DFT results

When ordered Pd2AgZn0.5Hg0.5 (space group Pmmm) (superlattice, 3/3 stacking) is calculated with HSE06, the theoretical Eg is 0.00 eV.
When LaIr2AsSi (space group I4mm) is calculated with HSE12s+SOC, the theoretical Eg is 0.00 eV.
We ran HSE06 on chalcopyrite As2MgSi and found that its theoretical Eg is 1.81 eV. In experiments on it, the band gap is 1.83 eV.
We ran r2SCAN on LaRbS2 (space group R-3m) (remark: doubtful) and found that its theoretical Eg is 3.00 eV. Experimentally, LaRbS2 (R-3m) has a band gap of 3.84 eV (doped, band edge in photoluminescence excitation).
We ran LAK on BrFRb (space group I4/mmm) and found that its theoretical Eg is 2.93 eV.
We ran PBEsol+DMFT on Co2Cu3Pt (space group Amm2) and found that its theoretical Eg is 0.00 eV.
We ran PBEsol+DMFT on ordered MoAs0.5P0.5 (space group Pmm2) (superlattice, 1/1 stacking) and found that its theoretical Eg is 0.00 eV.
We ran r2SCAN on HfInTi3Zr3 (space group P3m1) (superlattice, 2/2 stacking) and found that its theoretical Eg is 0.00 eV.
We ran HSE06 on BaSrMg2O8 (space group C2) (1 + 1 superlattice) (remark: doubtful: two programs disagree under PBEsol) and found that its theoretical Eg is 4.13 eV.
When ordered CaAl2Sn0.5Ge0.5 (space group Cmmm) is calculated with r2SCAN, the theoretical Eg is 0.00 eV.
When Co2Hf4NiPd (space group Pmm2) (superlattice, 2/2 stacking) is calculated with LDA, the theoretical Eg is 0.00 eV.
We ran HSE06 on Co3Ni3Pt2 (space group Pmmm) (superlattice, 1/1 stacking) and found that its theoretical Eg is 0.00 eV.
When wurtzite GaP is calculated with PBEsol, the theoretical Eg is 1.29 eV. As measured, GaP (wurtzite, P63mc) has a band gap of 2.13 eV (nanostructure, 4 K).
When Mn2Co4SiGe (space group P4/mmm) (1 + 1 superlattice) is calculated with HSE06, the theoretical Eg is 0.00 eV.
When EuHLiTe (space group P4/nmm) is calculated with HSE06, the theoretical Eg is 1.12 eV.
When CaMgNbN3 (space group C2) is calculated with rSCAN, the theoretical Eg is 1.60 eV.